First-principles data

When In<sub>2</sub>Ca<sub>8</sub>O<sub>11</sub> (C2/m, No. 12) is calculated with r2SCAN, the net magnetic moment μ is 0.00 μB/atom.
When H in an interstitial position (H<sub>i</sub>) in orthorhombic calcium titanium trioxide is calculated with derived from HSE06, and from a hydrogen-like model (on r²SCAN's band mass), and from the study of a defect (r²SCAN, against HSE06's band edges), the ΔE<sub>f</sub>(H⁺) for E<sub>F</sub> at the donor level of hydrogen is 2.17 eV.
When UPtGe (R3m) is calculated with r2SCAN (remark: the magnetic order is undecided), the net magnetic moment μ is 0.67 μB/atom.
We ran r²SCAN+rVV10 on Li2TiSnO2(AsO4)2 (P21/m) and found that its cell volume per atom is 11.7 A^3/atom.
We ran r2SCAN on Hf<sub>6</sub>In<sub>3</sub>N<sub>4</sub> (P-6m2, No. 187) and found that its modulus of elasticity in shear is 82 GPa and its Young's modulus (Y) is 209 GPa.
When Mo<sub>3</sub>NH<sub>3</sub> (P-3m1, No. 164) is calculated with r2SCAN, the cell volume per atom is 8.8 A^3/atom.
When WC-type tantalum(IV) carbide is calculated with r2SCAN, the ρ<sub>calc</sub> is 13.87 g/cc, the energy of cohesion is 8.01 eV/atom and the electronic density of states at the Fermi level N(E<sub>F</sub>) is 0.38 per eV per atom. As measured, TaC (B1, Fm-3m) has a cohesive energy of 1635 kJ/mol. As measured, TaC (NaCl type, Fm-3m) has a density of 14.65 g/cm³ (X-ray).
When the (1 1 0) face of gadolinium digermanate (Fd-3m, No. 227) is calculated with r2SCAN (remark: may be polar), the γ<sub>surf</sub> is 1.52 J/m^2.
When Sn<sub>2</sub>Ti<sub>3</sub>C<sub>2</sub> (R-3m, No. 166) is calculated with r2SCAN, the cell volume per atom is 16.0 A^3/atom.
We ran r2SCAN on W<sub>4</sub>Ti<sub>12</sub>Sc<sub>2</sub>B<sub>4</sub>C<sub>17</sub> (R-3m, No. 166) and found that its formation energy is -0.67 eV/atom.
When the (1 0 2) face of hafnium diarsenide (Pnma, No. 62) is calculated with r2SCAN, the γ<sub>surf</sub> is 1.09 J/m^2.
When the (2 1 0) face of AlInN<sub>2</sub> (Pna2<sub>1</sub>, No. 33) is calculated with r2SCAN, the γ<sub>surf</sub> is 1.90 J/m^2.
When LaB<sub>9</sub> (P-3m1, No. 164) is calculated with r²SCAN+rVV10, the modulus of elasticity in shear is 111 GPa and the Young's modulus (Y) is 272 GPa.
We ran r2SCAN on IrRu<sub>2</sub>Pt<sub>2</sub>MgO<sub>12</sub> (Cmmm, No. 65) and found that its computed band gap is 0.00 eV.
We ran r2SCAN on Ti<sub>3</sub>N<sub>2</sub>Cl<sub>2</sub> (R-3m, No. 166) and found that its cell volume per atom is 13.9 A^3/atom.
We ran r2SCAN on La4IrCd6Sn6 (Im-3m) (face: (1 0 0)) and found that its weighted surface energy of the Wulff shape is 0.84 J/m^2, its dominant facet family's share of the equilibrium crystal shape (ECS) area is 40 %, its particle flatness (Wulff model) is 1, its Wulff shape elongation is 1, its Wadell sphericity of the Wulff polyhedron is 0.96 and its formation energy of a 5 nm nanoparticle is -0.374 eV/atom.
When sodium metagermanate (Cmc2<sub>1</sub>, No. 36) is calculated with r2SCAN, the cell volume per atom is 13.7 A^3/atom. Experimentally, Na2GeO3 (Cmc21) has a volume of 13.83 Å³/atom (diffraction).
When Bi<sub>2</sub>Ba<sub>3</sub>O<sub>8</sub> (C2/c, No. 15) (no spin) is calculated with r2SCAN, the formation energy is -1.94 eV/atom.
When Ir<sub>2</sub>Ru<sub>6</sub>V (Cmcm, No. 63) is calculated with r2SCAN, the current spin polarization P (majority minus minority) is 0.00 %, the lowest plasma frequency ω<sub>p</sub> along any direction is 4.00 eV, the largest principal plasma frequency is 4.22 eV, the ρλ is 11.3 10⁻¹⁶ Ω m², the ρλ figure of merit along the optimum axis is 11.0 10⁻¹⁶ Ω m² and the ρλ along the worst axis is 11.7 10⁻¹⁶ Ω m².
We ran HSE06 on tantalum dioxide fluoride (P4/mmm, No. 123) and found that its computed min. direct gap is 4.56 eV. In experiments on TaO2F (Pm-3m), the optical gap is 4.1 eV (powder, diffuse reflectance).
We ran r2SCAN on SnZn<sub>6</sub>Mg<sub>47</sub>N<sub>36</sub> (Cm, No. 8) and found that its formation energy is -0.74 eV/atom.
When AlMgBaLiSiN<sub>4</sub> (P4<sub>2</sub>, No. 77) is calculated with r²SCAN+rVV10, the cell volume per atom is 12.0 A^3/atom.
When BeCdMg<sub>2</sub>S<sub>4</sub> (Pmn2<sub>1</sub>, No. 31) is calculated with HSE06, the computed min. direct gap is 3.97 eV.
When the (0001) surface of C14 HfAl2 (P63/mmc) is calculated with PBEsol, the γ<sub>surf</sub> is 1.74 J/m^2.
When Bi<sub>16</sub>PbBa<sub>9</sub>O<sub>34</sub> (P1, No. 1) is calculated with r2SCAN, the formation energy is -1.77 eV/atom.
When a neutral O vacancy (VO) in HfMgGe<sub>3</sub>O<sub>9</sub> (R-3, No. 148) is calculated with r²SCANh, the net magnetic moment of the vacancy supercell relative to the pristine supercell is 0.00 μB.
When a neutral O vacancy (VO) in tetragonal strontium magnesium molybdenum oxide (O-rich) is calculated with r2SCAN, the formation enthalpy is 4.83 eV.
When MgCoSnO4 (Imma) is calculated with r2SCAN, the formation energy is -1.96 eV/atom.
When GaY<sub>4</sub>LiSi<sub>2</sub> (I4/mcm, No. 140) is calculated with r2SCAN, the ρ<sub>calc</sub> is 4.28 g/cc, the E<sub>hull</sub> (compound itself excluded from the hull) is 21 meV/atom, the energy of cohesion is 4.47 eV/atom and the electronic density of states at the Fermi level N(E<sub>F</sub>) is 0.61 per eV per atom.
We ran HSE06 on Nb<sub>2</sub>Li<sub>6</sub>O<sub>7</sub> (P-1, No. 2) and found that its computed band gap is 1.29 eV.
We ran r²SCAN+rVV10 on KGaTe2 (Fdd2) and found that its ρ<sub>calc</sub> is 4.26 g/cc and its energy of cohesion is 3.03 eV/atom.
We ran HSEsol on Ag16PbMg7Ge8Se32 (P-4) and found that its net magnetic moment μ is 0.00 μB/atom.